DFT results

G0W0 from r²SCAN run on Zn3Ta2O8 [C2/c] finished: least direct gap by G0W0 from r2SCAN = 5.85 eV, excess of the least direct gap over the band gap by G0W0 from r2SCAN = 0.05 eV; vs measured: band gap = 4.5 eV (powder, UV-Vis diffuse reflectance)